First-principles data

DFT (r2SCAN) run on ZnMg4Se2Te3 (C2/m) (remark: doubtful) finished: hole mass (harmonic mean over directions) = 0.550 m_e
DFT (r2SCAN) run on Ta5Cr2 (R-3m), +1.5% biaxial strain in the (0001) plane, other dimensions held finished: density of states within about 0.2 eV of the Fermi level = 1.017 states/eV per atom, energy relative to the unstrained cell = 10.31 meV/atom, mean in-plane stress, positive in tension = 6.588 GPa
DFT (PBEsol) run on Pb₂CaNAs (P4/mmm) finished: formation energy = -0.11 eV per atom
DFT (r2SCAN) run on MnTe₂ (manganese ditelluride) (Fd3̄m) (remark: doubtful: it includes the strain energy of another functional's geometry) finished: formation energy = -0.40 eV per atom [measured: MnTe2 (Pa-3): formation enthalpy = -124.7 kJ/mol, or -0.4308 eV/atom (powder, 298 K, EMF with liquid electrolyte)]
DFT (r2SCAN) run on MnP-type vanadium monosulfide, +0.8% uniaxial strain along [100] finished: lattice constant a = 5.895 Å, lattice constant b = 3.202 Å, lattice constant c = 5.743 Å, density = 5.086 g/cm³, mean distance to the nearest neighbour = 2.327 Å, shortest distance from V to its first shell of neighbours = 2.327 Å [measured: VS (Pnma): a = 5.854, b = 3.31, c = 5.825 Å (diffraction, on the paper's own axes); unstrained VS (phase not stated): density = 4.89 g/cm³ (specific gravity)]
DFT-LDA run on As₄Te₅ (P2₁/m) finished: computed smallest direct gap = 0.839 eV
hybrid DFT (HSE06) run on Na₃SbTe₄ (Cmmm) finished: density of states within about 0.2 eV of the Fermi level = 0.192 states/eV per atom
DFT (r2SCAN) run on CaSc2O4 (Pnma), +3% uniaxial strain along [010] finished: hole mass (harmonic mean over directions) = 1.772 m_e, energy relative to the unstrained cell = 9.383 meV/atom, uniaxial stress, positive in tension = 8.560 GPa